Calculated properties

## AgTlGeF6 [P312], -4.5% isotropic strain within the (0001) plane
r2SCAN results
remark: without LO-TO splitting
highest zone-center phonon frequency: 604 cm-1

## NbRuGe [P-6m2]
r2SCAN results
remark: without LO-TO splitting
highest zone-center phonon frequency: 268 cm-1

## lonsdaleite Si, +2% isotropic strain within the (11-20) plane
PET-OMAD-S (machine-learned potential) results
remark: without LO-TO splitting
highest zone-center phonon frequency: 488 cm-1
measured: unstrained Si (4-layer polytype, P63/mmc): highest zone-centre phonon 516 cm⁻¹ (powder, Raman at room temperature)

## Bi2GeO5 [Cmc21]
r2SCAN results
remark: without LO-TO splitting
highest zone-center phonon frequency: 855 cm-1

## Ca2ScNbO6 [Fm-3m]
r2SCAN results
remark: without LO-TO splitting
highest zone-center phonon frequency: 903 cm-1

## RaSnF6 [R-3], at p = 12 GPa
r2SCAN results
remark: without LO-TO splitting
highest zone-center phonon frequency: 605 cm-1

## Mg6IrRh2 [P-3m1]
PET-OMAD-S (machine-learned potential) results
remark: without LO-TO splitting
highest zone-center phonon frequency: 337 cm-1

## InGaSb2 [P-4m2]
SOGGA results
remark: without LO-TO splitting
highest zone-center phonon frequency: 209 cm-1

## Gd3ScC [Pm-3m]
r2SCAN results
remark: without LO-TO splitting
highest zone-center phonon frequency: 205 cm-1

## CrB [Cmcm], +1.5% shear strain between [001] and [010]
r2SCAN results
remark: without LO-TO splitting
highest zone-center phonon frequency: 837 cm-1

## Ba2SeH2 [P-3m1]
optB88-vdW results
remark: without LO-TO splitting
highest zone-center phonon frequency: 769 cm-1

## PbCrF6 [R-3m]
MACE-MPA-0 (machine-learned potential) results
remark: without LO-TO splitting
highest zone-center phonon frequency: 556 cm-1

## ZnHgSeTe [P3m1], -3% isotropic strain within the (001) plane
PBEsol results
remark: without LO-TO splitting
highest zone-center phonon frequency: 218 cm-1

## Sb2Al2N3P [P3m1]
SevenNet-l3i5 (machine-learned potential) results
remark: doubtful: it relaxed to a cell whose proportions differ from the given one's by over 8%; without LO-TO splitting
highest zone-center phonon frequency: 693 cm-1

## BaCd2S3 [Immm]
PBEsol results
remark: without LO-TO splitting
highest zone-center phonon frequency: 262 cm-1

## Ta2Ti2GeSi [P4mm]
PET-OMAD-S (machine-learned potential) results
remark: without LO-TO splitting
highest zone-center phonon frequency: 394 cm-1